DFT results

Within rev-vdW-DF2, InSnSeCl [Pmn21, #31] is found to have an atomic volume of 27.9 A^3/atom.
In the lab, SrHgGeSe4 (Ama2) shows an optical gap of 2.42 eV (at an unstated temperature). SrHgGeSe4 [Ama2] was studied in DFT (r2SCAN), where its computed energy gap equals 1.53 eV.
Within DFT (r2SCAN), Na2BaSnS4 [I-42m, #121] is found to have a static dielectric constant κ of 10.7.
Within r2SCAN+rVV10, TlBaScBr6 [P-1] is found to have a calculated density of 4.98 g cm⁻³, a decomposition energy (negative if stable) of -6 meV atom⁻¹ and an atomisation energy per atom of 3.91 eV/atom.
Within DFT (r2SCAN), K2LiAlF6 [P-3m1, #164] is found to have a computed minimum direct energy gap of 8.28 eV.
LiAsTe2 [R-3m, #166] was studied in DFT (r2SCAN), where its effective hole mass mh* along the direction of largest mass equals 0.71 m0, its VB1–VB2 splitting at the VBM equals 0.54 eV, its minimum energy separation to the next conduction band for states near the CBM equals 0.52 eV, its minimum splitting between the top two valence bands near the VBM equals 0.32 eV, its energy of the lowest opposite-spin conduction state above the conduction band minimum equals 0.00 eV and its depth of the highest opposite-spin valence state below the valence band maximum equals 0.00 eV.
Bi4Ga2Se9 [C2/m, #12] was studied in r2SCAN+rVV10, where its computed energy gap equals 1.26 eV.
Rb6Zn2O5 [C2/m, #12] was studied in r2SCAN+rVV10 with independent particles and HSE06's gap, at 589 nm, where its refractive-index anisotropy Δn at 589 nm (when below the direct energy gap) equals 0.106 and its real part of the refractive index at 589 nm (provided the direct gap exceeds the photon energy) equals 1.80.
anhydrite (CaSO4) was studied in DFT (r2SCAN), where its frequency of the strongest IR mode between 770 and 1250 cm⁻¹ equals 1089 cm-1, its integrated molar absorption coefficient of the strongest IR line from 770 to 1250 cm⁻¹ equals 934 km/mol per formula unit and its volume-normalised total infrared band strength in the range 770–1250 cm⁻¹ equals 33.05 km/mol per Å³.
K3Li2Au [P4/nmm] was studied in DFT (r2SCAN), where its atomic volume equals 45.8 A^3/atom.
Ca2PtGe3 [P6/mmm, #191] was studied in r2SCAN+rVV10, where its calculated density equals 6.34 g cm⁻³, its decomposition energy (negative if stable) equals -31 meV atom⁻¹, its atomisation energy per atom equals 4.60 eV/atom and its D(EF) equals 0.23 per eV per atom.
hexagonal perovskite BaNiO3 was studied in DFT (r2SCAN), where its enthalpy of formation equals -1.96 eV/atom.